First-principles data

## Si5C3Ge2 (I-4m2, No. 119), ε_biax = +1.6% in the (001) plane
DFT-PBEsol results
remark: without LO-TO splitting
ω_max(Γ): 698 cm-1

## Sr5Se4Te (Immm, No. 71), with the lattice vectors of Ba5Se4Te
DFT-r2SCAN results
remark: without LO-TO splitting
ω_max(Γ): 149 cm-1

## zinc-blende InSb (F-43m), +3% biaxial strain in the (001) plane
DFT-PBEsol results
remark: without LO-TO splitting
ω_max(Γ): 168 cm-1
measured: unstrained InSb (zinc blende, F-43m): highest zone-centre phonon 180 cm⁻¹ (Raman spectroscopy)

## La3AsS2 (Immm)
DFT-r2SCAN results
remark: without LO-TO splitting
ω_max(Γ): 237 cm-1

## Ti4IrCu (P4/mmm, No. 123)
PET-OMat-S (machine-learned potential) results
remark: without LO-TO splitting
ω_max(Γ): 338 cm-1

## Al2WO6 (P-31m), -1.2% biaxial strain in the (0001) plane
r2SCAN+D3(BJ)-ATM results
remark: without LO-TO splitting
ω_max(Γ): 900 cm-1

## Sc4Cu3 (R-3m, No. 166)
SevenNet-l3i5 (machine-learned potential) results
remark: without LO-TO splitting
ω_max(Γ): 234 cm-1

## cadmium selenide (CdSe) (P3121, No. 152)
DFT-HSE06 results
remark: doubtful; without LO-TO splitting
ω_max(Γ): 195 cm-1

## In2C3N6 (C2/m), -1.5% uniaxial strain along [100]
DFT-PBEsol results
remark: without LO-TO splitting
ω_max(Γ): 2102 cm-1

## β-MoSi2 (P6222), +2.4% biaxial strain in the (10-10) plane
PET-OMat-S+D3(BJ) (machine-learned potential) results
remark: without LO-TO splitting
ω_max(Γ): 403 cm-1
measured: unstrained MoSi2 (I4/mmm): highest zone-centre phonon 440 cm⁻¹ (Raman scattering)

## SiAsS (P-1), +2.4% uniaxial strain along [100]
vdW-DF3-opt1 results
remark: without LO-TO splitting
ω_max(Γ): 520 cm-1

## Sn2Se (P63/mmc, No. 194)
DFT-HSE06 results
remark: without LO-TO splitting
ω_max(Γ): 143 cm-1